formula & space group & system & measured & method & cell volume per atom [Å^3/atom] \\
\hline
chalcopyrite AgGaS2 & I-42d & - & volume = 21.30 Å³/atom (diffraction) & WC & 21 \\
Na2PtP2 & Cmcm & - & - & DFT-r2SCAN & 21 \\
SrLaAuSTe2 & Cmcm & biaxial ε∥ = +0.8%, (001) plane & - & r2SCAN+rVV10 & 29 \\
L10 NiFe & P4/mmm & +3% [100] uniaxial strain & unstrained NiFe (P4/mmm): volume = 11.49 Å³/atom (diffraction) & DFT-PBEsol & 11 \\
ordered Cd0.5Zn0.5S & Pmn21 & - & - & DFT (LDA) & 21 \\
LaLuSe3 & Pnma & - & - & DFT-r2SCAN & 28 \\
CsKAsF6 & P3m1 & - & - & DFT-PBEsol & 18 \\
ordered Sn0.25Si0.25Ge0.5 & P-4m2 & - & - & GFN1-xTB (tight binding) & 25 \\